Task: estimate the GFN1-xTB (tight binding) result for WSSe (Cm, no. 8) ((100) in-plane biaxial strain of -1.6%).
Answer: average volume per atom 17.4 Å³ per atom

Q: What does DFT-r2SCAN give for ordered Hf₀.₂₅Zr₀.₂₅Ti₀.₅O₂ (P422, no. 89) ([110] axis strained uniaxially by -4.5%)?
A: The average volume per atom is 10.3 Å³ per atom.

Q: What does PET-MAD-S 1.6 (machine-learned potential) give for Ag2MgHgAs2S6 (P1) (+1.5% uniaxial strain along [100])?
A: The average volume per atom is 22.6 Å³ per atom.

Experimentally, PtGa2 (Fm-3m) has a volume of 17.21 Å³/atom (diffraction).
Task: estimate the rSCAN result for fluorite-type PtGa₂ (Fm3̄m, no. 225).
Answer: average volume per atom 17.4 Å³ per atom

Task: estimate the r²SCAN+D3(BJ) result for CdSn2ZnO4 (Imm2).
Answer: average volume per atom 16.4 Å³ per atom

When BiTe (Fm-3m) is measured, the volume is 33.85 Å³/atom (diffraction).
Task: estimate the PW91 result for BiTe (Fm3̄m, no. 225).
Answer: average volume per atom 34.2 Å³ per atom

Task: estimate the DFT-PBEsol result for ordered W₀.₅Mo₀.₅Si₂ (C2/m, no. 12) ([001] axis strained uniaxially by -3%).
Answer: average volume per atom 13.1 Å³ per atom

Task: estimate the DFT (LDA) result for CuScCl₂Br₂ (Cm, no. 8).
Answer: average volume per atom 23.1 Å³ per atom

Experimentally, LiNbS2 (P63/mmc) has a volume of 15.49 Å³/atom (diffraction).
Q: What does DFT-PBE give for 2H-LiNbS₂ (P6₃/mmc, no. 194)?
A: The average volume per atom is 15.9 Å³ per atom.

As measured, unstrained CaCl2 (Pnnm) has a volume of 28.09 Å³/atom (diffraction).
Task: estimate the DFT-PBE result for orthorhombic CaCl₂ (Pnnm, no. 58) ((010) in-plane biaxial strain of -2.4%).
Answer: average volume per atom 28.4 Å³ per atom

Task: estimate the DFT-PBEsol result for InAl₅P₂As₄ (Pmm2, no. 25).
Answer: average volume per atom 22.9 Å³ per atom

Q: What does optB88-vdW give for CoAl₂Ni (Cm, no. 8)?
A: The average volume per atom is 12.2 Å³ per atom.

When InAs (F-43m) is measured, the volume is 27.79 Å³/atom (diffraction).
Q: What does DFT-PBEsol give for rocksalt InAs?
A: The average volume per atom is 22.6 Å³ per atom.

Q: What does DFT-PBEsol give for GeSi₂O₆ (C222, no. 21) ((100) in-plane biaxial strain of +1.2%)?
A: The average volume per atom is 14.8 Å³ per atom.

Measurements on unstrained SiC (P3m1) find a volume of 10.35 Å³/atom (diffraction).
Q: What does PET-OMat-S (machine-learned potential) give for 15R-SiC ((0001) in-plane biaxial strain of +1.5%)?
A: The average volume per atom is 10.8 Å³ per atom.

Q: What does DFT-PBEsol give for ordered In₁.₅Ga₀.₅O₃ (R3, no. 146)?
A: The average volume per atom is 11.9 Å³ per atom.